First-principles data

DFT-r2SCAN predicts that BaS4W (I4_1/acd) has an atomic volume of 31.6 A^3/atom. DFT-r2SCAN predicts that Ni3Pd (P2/m) has an atomic volume of 11.8 A^3/atom. DFT-r2SCAN predicts that CdF2Pb2S2 (P4_2/nmc) has an atomic volume of 20.8 A^3/atom. r2SCAN+rVV10 gives CuLi4Mg2Rb5S9TeZn3 (Imm2) an atomic volume of 22.4 A^3/atom. DFT-r2SCAN predicts that IrPRh (P4_2/mmc) has an atomic volume of 14.1 A^3/atom. DFT-HSE06 predicts that iron(II) orthosilicate (Pnma) has an atomic volume of 11.0 A^3/atom. As measured, Fe2SiO4 (Pnma) has a volume of 10.94 Å³/atom (153 K, diffraction). DFT-r2SCAN predicts that ordered LiRhPtGe0.5Si0.5 (P-4m2) has an atomic volume of 12.7 A^3/atom. DFT-r2SCAN gives Pd5Se4 (C2/m) an atomic volume of 18.3 A^3/atom. DFT-HSE06 predicts that germanous oxide (P2_12_12_1) has an atomic volume of 15.8 A^3/atom. r2SCAN+rVV10 predicts that AsKSn (P-3m1) has an atomic volume of 31.1 A^3/atom. When AsKSn (P63mc) is measured, the volume is 31.21 Å³/atom (diffraction). DFT-r2SCAN gives ZrAl3-type Pd3Tl an atomic volume of 16.5 A^3/atom. DFT-r2SCAN gives Ni6TaTi (I4/mmm) (no spin) an atomic volume of 11.7 A^3/atom. DFT-r2SCAN predicts that PtTi15O32 (C2) has an atomic volume of 10.3 A^3/atom. r2SCAN+U predicts that FeLiO4V (Cmcm) has an atomic volume of 11.0 A^3/atom. HSEsol predicts that CaO24RuS6Sn2 (R3) has an atomic volume of 13.8 A^3/atom. DFT-r2SCAN gives K6O12Si4Sr (C2/m) an atomic volume of 16.3 A^3/atom.